Task: estimate the r²SCAN result for CeAu4Zn2 (I4/mmm, tetragonal).
Answer: mean atomic volume 18.7 Å3/atom

Q: What does r²SCAN give for GdNi2Ga (Pnma, orthorhombic)?
A: The mean atomic volume is 16.1 Å3/atom.

Q: What does r²SCAN give for Ti15SiO32 (P1, triclinic)?
A: The mean atomic volume is 9.6 Å3/atom.

Task: estimate the r2SCAN+rVV10 result for BaAs2P (C2/m, monoclinic).
Answer: mean atomic volume 26.4 Å3/atom

Q: What does r²SCAN give for Y3GaTe2 (Immm, orthorhombic)?
A: The mean atomic volume is 28.4 Å3/atom.

Task: estimate the r2SCAN+D4 result for Bi7AlGe8Te20 (P3m1, trigonal) (without spin polarization).
Answer: mean atomic volume 31.1 Å3/atom

Task: estimate the r2SCAN+rVV10 result for Sc4GeS3 (C2/m, monoclinic).
Answer: mean atomic volume 18.4 Å3/atom

Task: estimate the r²SCAN result for KMgP (P4/nmm, tetragonal).
Answer: mean atomic volume 24.9 Å3/atom

Q: What does r²SCAN give for MgPd4Si2 (P4_2/mnm, tetragonal) (without spin polarization)?
A: The mean atomic volume is 15.7 Å3/atom.

Q: What does r²SCAN give for KNb6S8 (P-3, trigonal)?
A: The mean atomic volume is 18.4 Å3/atom.

Task: estimate the r2SCAN+rVV10 result for Ti6O (P-31m, trigonal).
Answer: mean atomic volume 15.1 Å3/atom
In the lab, it shows a volume of 15.43 Å³/atom (diffraction).

Task: estimate the r2SCAN+rVV10 result for Nd4GeSe3 (I4/mmm).
Answer: mean atomic volume 26.8 Å3/atom